Computed values

InGaAl2N3P (#6) by DFT-LDA -> electronic DOS in a window of about ±0.2 eV centered on the Fermi energy 0.058 states/eV per atom
K4Pd2S3O3 (#8) by SevenNet-l3i5 (machine-learned potential) -> ΔEf -0.6 eV per atom
La4SnSe3 (#139) by r2SCAN meta-GGA -> a 6.246 Å, length of lattice vector c 12.49 Å, ρ_calc 6.209 g/cm^3, mean distance to the closest neighbouring atom 3.106 Å, shortest center-to-vertex distance in the Se coordination polyhedron 3.078 Å, longest Se bond length in the first coordination shell 3.124 Å
TiSnS4 (#8) by rVV10 -> atomic volume 22 A^3/atom
Ge3SeTe2 (#156), under biaxial strain of +2.4% in the (0001) plane by DFT-LDA -> lowest ω_opt(Γ) (< 0 if imaginary) 31.40 cm⁻¹
GaAl2P2As (#44) by r2SCAN meta-GGA -> a 3.919 Å, length of lattice vector b 3.919 Å, length of lattice vector c 16.59 Å, ρ_calc 3.397 g/cm^3, mean distance to the closest neighbouring atom 2.389 Å
Au2PtZn4 (#166) by PET-MAD-S 1.6 (machine-learned potential) -> elastic modulus C44 18.54 GPa, Voigt-Reuss-Hill Poisson ratio ν_VRH 0.399, polycrystalline P-wave velocity 3.238 km/s, isotropic aggregate VS 1.326 km/s, Debye characteristic temperature from elastic data 176.1 K
ordered K0.5Rb0.5NaSe (#99) by r2SCAN meta-GGA -> me* 0.27 m₀
HgSnN2 (#122) by r2SCAN meta-GGA -> atomic volume 16 A^3/atom
Ni2AuAg (#225) by HSE06 hybrid DFT -> electronic DOS in a window of about ±0.2 eV centered on the Fermi energy 0.780 states/eV per atom, spin polarisation near the Fermi level -69.31 %, largest local magnetic moment (spin contribution) 0.874 μB
TiZrVSe6 (#146), in the TiZrSnSe6 lattice by DFT-LDA -> magnetization M 0.1 Bohr magnetons per atom
AgHg2InTe4 (#121) by PET-OMat-S+D3(BJ) (machine-learned potential) -> bulk elastic modulus 41 GPa
ZrTa5Pt2 (#115) by LAK -> electronic DOS in a window of about ±0.2 eV centered on the Fermi energy 0.709 states/eV per atom
Pb2In2O5 (#123) by DFT (PBEsol) (remark: without LO-TO splitting) -> maximum zone-center phonon frequency (no LO-TO splitting) 696 cm⁻¹
NaGeAs (R3m) by DFT (PBEsol) -> lowest ω_opt(Γ) (< 0 if imaginary) 100.3 cm⁻¹
alpha-VIr (#65), +2.4% strain applied along the [010] axis by r2SCAN meta-GGA -> a 5.683 Å, length of lattice vector b 6.889 Å, length of lattice vector c 2.797 Å, ρ_calc 14.75 g/cm^3, mean distance to the closest neighbouring atom 2.490 Å, shortest center-to-vertex distance in the Ir coordination polyhedron 2.651 Å; vs expt.: VIr (Cmmm): a = 5.791, b = 6.756, c = 2.796 Å (diffraction, on the paper's own axes)
Hf2RhCu3 (#99) by r2SCAN meta-GGA -> ΔEf -0.4 eV per atom
La6InAgZn4 (I4/mmm) by HSE12 -> theoretical band gap 0.0 eV
YInSb2S8 (C2/m) by r²SCAN+D3(BJ) -> ρ_calc 4.114 g/cm^3, mean distance to the closest neighbouring atom 2.551 Å, a 11.78 Å, length of lattice vector b 7.400 Å, length of lattice vector c 8.774 Å, lattice angle β of the conventional cell 132.0 deg
ordered Ge0.75Sn0.25C (#6) by DFT (PBEsol) -> electronic DOS in a window of about ±0.2 eV centered on the Fermi energy 0.255 states/eV per atom
InAl5As3P3 (#156), under biaxial strain of -1% in the (0001) plane by r²SCAN+D3(BJ) -> atomic volume 22 A^3/atom
InGa3BAs5 (R3m) by DFT (PBEsol) -> ΔEf -0.1 eV per atom
Bi2S2Te (C2/m), +1.5% uniaxial strain along [100] by HSE06+D3(BJ) -> theoretical direct band gap 1.704 eV, E_strain 1.212 meV/atom, σ_uniaxial (tensile > 0) 0.951 GPa
ordered SnSe0.5S1.5 (#166), under biaxial strain of +2.4% in the (0001) plane by DFT (PBEsol) (remark: doubtful) -> static dielectric constant 15
Al2Ga2N3As (#8) by vdW-DF3-opt2 -> atomic volume 14 A^3/atom
Co2AlSi (#123) by DFT (PBEsol) -> atomic volume 11 A^3/atom
SnCSi (#44), (001) biaxial strain, ε∥ = +2.4%, ε⊥ = 0 by CHGNet 0.3.0 (machine-learned potential) -> E_strain 14.66 meV/atom, average in-plane stress (tensile positive) 5.282 GPa
HfPtS2Se2 (#8) by PET-MAD-S 1.6+D3(BJ) (machine-learned potential) -> ΔEf -1.0 eV per atom
Sc2GaN3 (#71) by HSE06 hybrid DFT -> theoretical direct band gap 2.830 eV
cadmium oxide (CdO) (#87) by HSE06 hybrid DFT (remark: without LO-TO splitting) -> maximum zone-center phonon frequency (no LO-TO splitting) 562 cm⁻¹; vs expt.: CdO (rocksalt, Fm-3m): highest zone-centre phonon 262 cm⁻¹ (infrared measurements)
Lu2Rh2Sb (Immm), on the lattice of La2Rh2Sb by DFT (PBEsol) -> electronic DOS in a window of about ±0.2 eV centered on the Fermi energy 0.509 states/eV per atom, Drude plasma energy ħω_p averaged over directions 3.538 eV, orientationally averaged ρλ figure of merit 20.19 10⁻¹⁶ Ω m²
RbPbTlBr6 (#149) by HSE06 hybrid DFT -> theoretical direct band gap 2.587 eV